Computed values

Experimentally, Al4SiC4 (hexagonal wurtzite-type Al4SiC4, P63mc) at ambient pressure has a band gap of 2.5 eV (phase modulated spectroscopic ellipsometry). Al4SiC4 (P63mc) (at 1.5 GPa) was studied in B1WC, where its computed band gap equals 2.05 eV.